Calculated properties

Ag3NbS2TeSe (Cm, #8), -1% biaxial strain in the (001) plane | r²SCAN | maximum distance from Te to its first-shell neighbors: 2.743 Å | strain perpendicular to the (001) plane: 0.460 %
SbGaAlAs3 (C2221, #20) | MACE-MPA-0 (machine-learned potential) (remark: doubtful: it relaxed to a cell whose proportions differ from the given one's by over 8%) | atomic volume: 26.6 Å³/atom
MoNi4 (I4/m) | r²SCAN | atomic volume: 11.3 Å³/atom; vs experiment: volume 11.66 Å³/atom (diffraction)
La6InSn3 (Pmm2, #25) | GGA-PBEsol | formation energy: -0.64 eV/atom